Formula & Space group & System & measured & Method & Result \\
\hline
Al2 C2 Fe1 V3 & P3m1 & +1% (0001) biaxial strain & - & PBEsol+DMFT & largest long-lived d-shell local moment in the paramagnetic state 0.983 μB; largest unscreened (instantaneous) d-shell local moment 1.930 μB; quasiparticle mass enhancement 1.884 \\
Bi1 F3 & P6₃/mmc & at p = 5 GPa & Bi1 F3 (Fm-3m) at ambient pressure: volume = 12.10 Å³/atom (295 K, diffraction) & r²SCAN & V/N 12 Å³/atom \\